DFT results

At the DFT-r2SCAN level, NbW2Mo8 (space group C2/m, monoclinic) (-1.6% (010) biaxial strain) shows a lattice parameter along the a axis of 9.850 Å, a b of 3.200 Å, a c lattice constant of 11.24 Å, a theoretical density of 11.94 g/cc, an average nearest-neighbor distance ⟨dNN⟩ of 2.708 Å and a minimum distance from Nb to its nearest neighbors of 2.737 Å. According to SevenNet-0 (machine-learned potential), Cd3HgS4 (space group R3m, rhombohedral) (+2% (11-20) biaxial strain) has a ΔE vs. the undeformed cell of 4.374 meV per atom and an average in-plane stress (σxx + σyy)/2 (tensile > 0) of 1.407 GPa. At the DFT-r2SCAN level, In3Al2Sb2As3 (space group Imm2, orthorhombic) (+1% (010) biaxial strain) shows a longest As bond length in the first coordination shell of 2.664 Å and a lattice strain Δd/d0 of the (010) planes of -0.623 %. According to MACE-MPA-0 (machine-learned potential), MnAl6 (space group Cmcm) (+3.6% shear strain between [001] and [100]) has a ΔE vs. the undeformed cell of 2.026 meV per atom and a τ_shear of 1.210 GPa. At the HSEsol level, gamma-MoNi3 (+0.8% (001) biaxial strain) shows a calculated band gap of 0.00 eV. According to MACE-MPA-0 (machine-learned potential), LaMoO4 (space group I41/amd, tetragonal) has a C44 of 17.53 GPa, a Poisson's ratio νH in the Hill approximation of 0.407, a longitudinal wave velocity of the polycrystalline aggregate of 5.010 km/s, a transverse wave speed cT in a polycrystalline solid of 1.985 km/s and an elastic Debye temperature θD of 261.2 K. According to OFR2, NiRhF6 (space group P-3, trigonal) (remark: doubtful: it includes the strain energy of another functional's geometry) has an energy difference ΔE with respect to the R-3 ordered configuration of 22.62 meV per atom. According to HSE06+D3, MgAl2GeO6 (space group P-3m1, trigonal) (-0.8% (0001) biaxial strain) has a lattice strain Δd/d0 of the (0001) planes of 0.700 %. At the DFT-r2SCAN level, Y2PdMn3In4 (space group P-4m2, tetragonal) shows an average nearest-neighbor distance ⟨dNN⟩ of 2.792 Å, a lattice parameter along the a axis of 4.289 Å, a c lattice constant of 12.07 Å and a mean radius of the first coordination shell around the indium site of 2.731 Å. According to DFT-PBEsol, Nb2Ni7 (space group C2/m, monoclinic) has a formation enthalpy of -0.29 eV atom⁻¹. According to PBEsol+DMFT, Mn2B2Ge (space group Cmmm, orthorhombic) has a largest lasting magnetic moment of any d shell in the paramagnetic regime of 0.743 μ_B, a largest instantaneous d-shell magnetic moment of 1.988 μ_B and a mass enhancement m*/m of 1.976. According to SevenNet-l3i5 (machine-learned potential), Lu6TeO12 (space group R-3) has a mean atomic volume of 12.9 Å3/atom. According to MACE-MPA-0 (machine-learned potential), Pt4Au2Se3S3 (space group P3m1, trigonal) has a formation enthalpy of -0.25 eV atom⁻¹. According to PBEsol+DMFT, Pd3Si4 (space group C2/m) has a largest lasting magnetic moment of any d shell in the paramagnetic regime of 0.000 μ_B, a largest instantaneous d-shell magnetic moment of 0.765 μ_B and a mass enhancement m*/m of 1.008. At the DFT-r2SCAN level, Pd5ZnBi (space group P4/mmm, tetragonal) (+3% (001) biaxial strain) shows a mean atomic volume of 17.4 Å3/atom. At the MACE-MPA-0 (machine-learned potential) level, Hf2CoCu3Al2 (space group P3m1, trigonal) (remark: without LO-TO splitting) shows a highest phonon wavenumber at q = 0 (without LO–TO splitting) of 325 1/cm. At the DFT-HSE06 level, Mg3Hg2STe4 (space group R3m, rhombohedral) (uniaxial [1-100] strain of +3%) shows an average Poisson strain of -0.959 %. At the evGW0@r2SCAN level, Sc3AsS3 (space group Cm) shows a calculated lowest direct band-gap energy E_dir of 3.711 eV and a median optical excitation energy of 6.597 eV. According to HSEsol, Pt7Ni (space group Fm-3m, cubic) (uniaxial [111] strain of -3%) has a mean density of states in a window of roughly ±0.2 eV centred on EF of 0.586 states/eV per atom, a spin polarization ratio near the Fermi energy of -1.25 % and a largest atomic spin magnetic moment of 1.485 μ_B. At the DFT-PBEsol level, CoPt12Ni3 (space group P4/mmm, tetragonal) (with the lattice vectors of CoPt12Pd3) shows a net spin moment of 0.37 μ_B/atom. According to r2SCAN+D3(BJ), C10H4N4S4 (space group P21/c) has a lattice parameter along the a axis of 5.820 Å, a b of 5.766 Å, a c lattice constant of 17.19 Å, a theoretical density of 1.814 g/cc, an average nearest-neighbor distance ⟨dNN⟩ of 1.306 Å and a conventional unit cell angle β of 101.8 °. Experiment gives it a = 5.814, b = 5.81, c = 17.366 Å (single crystal, 291 K, single-crystal X-ray diffraction, on the paper's own axes). According to PET-OMAD-S (machine-learned potential), MgPb4S4Se (space group R3m) has a Voigt–Reuss–Hill shear modulus of 27.68 GPa, a VRH Young's modulus of 71.20 GPa, a C11 of 85.12 GPa, a C12 of 33.79 GPa, a C13 of 44.10 GPa and a C33 of 86.28 GPa. At the DFT-r2SCAN level, HgCdSTe (space group R3m, rhombohedral) shows a lowest ω_opt(Γ) (< 0 if imaginary) of 20.92 1/cm. At the DFT-r2SCAN level, KSbN2 (space group Fd-3m) shows an effective mass of electrons of 0.15 m0.